Computed values

According to DFT (PBEsol), TiPtSi in F-43m has a lattice parameter a of 5.839 angstrom, a mass density of 9.041 g cm⁻³ and an average nearest-neighbor distance ⟨d_NN⟩ of 2.529 angstrom. According to DFT (PBE), AlGaInSb3 in P3m1, no. 156 has a heat of formation of -0.12 eV/atom. At the PBE0@PBE level, HSeY in P-6m2, no. 187 (+1.5% biaxial strain in the (0001) plane) shows a theoretical min. direct gap of 3.440 eV. At the DFT (PBE) level, Na2O6SnTe in R-3, no. 148 shows an electron effective mass of 0.55 m₀. At the DFT (PBE) level, chalcopyrite beryllium silicon nitride (-1.2% uniaxial strain along [001]) shows a mean strain normal to the load axis of 0.370 %. At the revTPSS level, CGe9 in R3m, no. 160 shows a density of states N(E) averaged over approximately E_F ± 0.2 eV of 0.075 states/eV per atom. At the DFT (PBEsol) level, Cr2SnV in Fm-3m, no. 225 (remark: doubtful; without LO-TO splitting) shows a highest phonon wavenumber at q = 0 (without LO–TO splitting) of 264 1/cm. When CuGaS0.5Se1.5 (alloy, I-42d) is measured, the band gap is 1.87 eV (experimental value quoted from Samanta). According to DFT-LDA, ordered CuGaS0.5Se1.5 in C2, no. 5 has a theoretical energy band gap of 0.39 eV. At the rev-vdW-DF2 level, BrINi in R3m, no. 160 shows a total magnetic moment per atom of 0.67 μ_B/atom. According to DFT (PBEsol), an isolated sheet of ordered W0.5Mo0.5O3 has a lattice parameter a of 3.715 angstrom, a lattice parameter b of 3.806 angstrom, an average nearest-neighbor distance ⟨d_NN⟩ of 1.780 angstrom and a thickness between the outermost atoms of 6.321 angstrom. According to WC, LuNbO4 (lutetium niobate) in P2_1, no. 4 has a theoretical min. direct gap of 2.882 eV. In the lab, NiSi (Pnma) shows a band gap of 0 eV (a metal, no gap). According to vdW-DF2, B20 nickel monosilicide has a theoretical energy band gap of 0.00 eV.